calcium metaniobate (space group C2/m) | r²SCAN+D3(BJ)-ATM (remark: doubtful: it includes the strain energy of another functional's geometry) | enthalpy of formation: -3.13 eV/atom; vs measured: CaNb2O6 (Pbcn): formation enthalpy = -2664 kJ/mol (powder, 298.15 K)
NbRhPtAg (space group I$\bar{4}$m2) | hybrid DFT (HSE06) | enthalpy of formation: -0.44 eV/atom
TaNbZn (space group P4/nmm) | HSE12 | theoretical bandgap: 0.00 eV
MgZnO2 (space group P3m1), +1% biaxial strain in the (0001) plane | hybrid DFT (HSE06) | theoretical bandgap: 3.35 eV; vs measured: Mg0.5Zn0.5O (alloy): band gap = 4.5 eV (film)
HfRu$_{2}$Si (space group Fm$\bar{3}$m) | DFT (r2SCAN) | Poisson's ratio ν$_{H}$ in the Hill approximation: 0.287 | v$_{L}$ (polycrystal): 5.949 km s⁻¹ | transverse wave speed c$_{T}$ in a polycrystalline solid: 3.249 km s⁻¹ | Debye temperature from elastic constants: 442.6 K
D022 NbAl3 (space group I4/mmm), -1% uniaxial strain along [100] | revTPSS | D(E) averaged from about 0.2 eV below to about 0.2 eV above E$_{F}$: 0.159 states/eV per atom | mean Fermi speed: 2.928 10⁵ m/s | E(ε) − E(0): 1.107 meV per atom | uniaxial stress (tension positive): -2.192 GPa
Ag$_{2}$ZnSnS$_{2}$Se$_{2}$ (space group Fmm2) | hybrid DFT (HSE06) | theoretical minimum direct band gap: 0.916 eV | hole effective mass m$_{h}$* harmonically averaged over directions: 0.321 m_0
Ba$_{2}$GeSiN$_{4}$ (space group I$\bar{4}$) | hybrid DFT (HSE06) | volume per atom: 15.0 A^3/atom
MnPd5P (space group P4/mmm) | DFT (r2SCAN) | D(E) averaged from about 0.2 eV below to about 0.2 eV above E$_{F}$: 0.259 states/eV per atom | spin polarization near E$_{F}$: 38.20 % | max. atomic spin moment m$_{s}$: 4.348 Bohr magnetons
PbHgSn$_{2}$Se$_{4}$ (space group C2/m) | DFT (r2SCAN) | volume per atom: 27.0 A^3/atom
In$_{2}$Ni$_{2}$Te (space group P$\bar{6}$m2) | DFT (PBEsol) | elastic constant C$_{12}$: 75.59 GPa | elastic constant C$_{13}$: 67.81 GPa | elastic constant C$_{33}$: 114.3 GPa | elastic constant C$_{44}$: 17.90 GPa | Poisson's ratio ν$_{H}$ in the Hill approximation: 0.377 | v$_{L}$ (polycrystal): 3.885 km s⁻¹
Hf4N2AsTe (space group P-6m2), on the lattice of Hf4C2AsTe | DFT (r2SCAN) | mean distance to the closest neighbouring atom: 2.448 Å | mean distance d$_{avg}$ of the 6 nearest atoms from the N site: 2.313 Å
Nb$_{4}$TaCN$_{4}$ (space group P$\bar{6}$m2) | DFT (PBEsol) | elastic constant C$_{33}$: 816.5 GPa | elastic constant C$_{44}$: 198.5 GPa | Poisson's ratio ν$_{H}$ in the Hill approximation: 0.240 | v$_{L}$ (polycrystal): 7.967 km s⁻¹ | transverse wave speed c$_{T}$ in a polycrystalline solid: 4.658 km s⁻¹ | Debye temperature from elastic constants: 696.6 K
In$_{3}$AlAs$_{2}$P$_{2}$ (space group Pmm2) | DFT (PBEsol) | maximum phonon frequency at Γ (simulation cell): 392.8 1/cm | mixing enthalpy with respect to Pmm2 In$_{3}$AlP$_{4}$ and Pmm2 In$_{3}$AlAs$_{4}$: 4.690 meV per atom
V$_{5}$Mo (space group P$\bar{3}$m1), +2.4% biaxial strain in the (0001) plane | PET-OMAD-S (machine-learned potential) | min. optical phonon freq. at Γ (imag. as negative): 149.5 1/cm
Mg$_{2}$NiN$_{2}$ (space group C2/m), +3% biaxial strain in the (001) plane | vdW-DF-cx | D(E) averaged from about 0.2 eV below to about 0.2 eV above E$_{F}$: 0.203 states/eV per atom
GeBi2Se4 (space group R3m) | r²SCAN+rVV10 | enthalpy of formation: -0.33 eV/atom
TiSi$_{4}$C$_{5}$ (space group I$\bar{4}$), +3.6% biaxial strain in the (001) plane | hybrid DFT (HSE06) | theoretical bandgap: 2.73 eV
Mg6Ir2Au (space group P-3m1) | hybrid DFT (HSE06) | volume per atom: 16.9 A^3/atom
BaSrPb$_{4}$Te$_{6}$ (space group C2/m) | PET-OMat-S (machine-learned potential) | G$_{Hill}$: 16.43 GPa | aggregate Young's modulus Y (VRH): 42.55 GPa | maximum phonon frequency at Γ (simulation cell): 134.5 1/cm | mixing enthalpy with respect to Immm SrPb$_{2}$Te$_{3}$ and Immm BaPb$_{2}$Te$_{3}$: -0.389 meV per atom | Poisson's ratio ν$_{H}$ in the Hill approximation: 0.294 | v$_{L}$ (polycrystal): 2.896 km s⁻¹
RbK2LaI6 (space group R3, No. 146) | DFT (r2SCAN) | volume per atom: 51.6 A^3/atom
Mg$_{2}$CdZn$_{2}$S$_{5}$ (space group I$\bar{4}$m2), +1.5% biaxial strain in the (001) plane | DD-RSH-CAM | theoretical minimum direct band gap: 4.074 eV
RuPtO$_{4}$ (space group Cmmm) | hybrid DFT (HSE06) | enthalpy of formation: -0.71 eV/atom
Ga$_{5}$PAs$_{2}$Sb$_{2}$ (space group Imm2) | DFT (PBEsol) | Debye temperature from elastic constants: 305.6 K